{"formula": "orthorhombic cesium vanadium chromium fluoride (Cs3V2CrF12)", "sg": "Amm2", "xc": "PET-OMat-S (machine-learned potential)", "atomic volume [Å³/atom]": 18.8}
{"formula": "molybdenum rhenium sulfide (MoReS4)", "case": "two-dimensional (2D) nanosheet, -0.5% in-plane uniaxial strain perpendicular to the shortest lattice vector", "xc": "DFT (PBE)", "resulting in-plane strain in the transverse direction [%]": 0.076}
{"formula": "tetragonal intermetallic YCu4Al8", "sg": "I4/mmm", "case": "[110] axis strained uniaxially by -3%", "xc": "DFT (PBE)", "DOS near E_F (about ±0.4 eV) [states/eV per atom]": 0.279, "E_strained − E_unstrained [meV per atom]": 7.611, "stress along the uniaxial loading direction (positive for tension) [GPa]": -5.380}
{"formula": "orthorhombic SiO2", "sg": "C222_1", "case": "-1% (001) biaxial strain", "xc": "DFT (PBE)", "atomic volume [Å³/atom]": 15.4, "expt.": "unstrained SiO2 (C2221): volume = 15.08 Å³/atom (diffraction)"}